AuGa (Pnma): calculated and measured properties

Melting point
- experiment: 735 K (experimental phase diagram of Cooke and Hume-Rothery)
- calculated, DFT (PBEsol): 637.4 K

Volume
- experiment: 17.14 Å³/atom (diffraction)
- calculated, DFT (LDA): 16.88 Å³/atom
- calculated, PET-MAD-S 1.6 (machine-learned potential): 17.79 Å³/atom
- calculated, rMS-RPBEl: 17.56 Å³/atom
- calculated, DFT (PBE): 18.53 Å³/atom
- calculated, MACE-MPA-0 (machine-learned potential): 18.63 Å³/atom
- calculated, PET-OMAD-S (machine-learned potential): 17.33 Å³/atom
- calculated, revTPSS: 17.15 Å³/atom
- calculated, r2SCAN+rVV10: 17.43 Å³/atom
- calculated, DFT (PBEsol): 17.38 Å³/atom
- calculated, DFT (r2SCAN): 17.74 Å³/atom
- calculated, the RPA on the volume (on r2SCAN's orbitals): 17.45 Å³/atom

Band gap
- experiment: 0 eV (a metal, no gap)
- calculated, hybrid DFT (HSE06): 0.00 eV
- calculated, r2SCAN+SOC: 0.00 eV
- calculated, TPSS: 0.00 eV
- calculated, PBE+D4: 0.00 eV
- calculated, rMS-RPBEl: 0.00 eV
- calculated, DFT (LDA): 0.00 eV
- calculated, optB88-vdW: 0.00 eV
- calculated, rVV10: 0.00 eV
- calculated, DFT (r2SCAN): 0.00 eV
- calculated, r2SCAN+rVV10: 0.00 eV
- calculated, revTPSS: 0.00 eV
- calculated, DFT (PBEsol): 0.00 eV
- calculated, DFT (PBE): 0.00 eV
- calculated, WC: 0.00 eV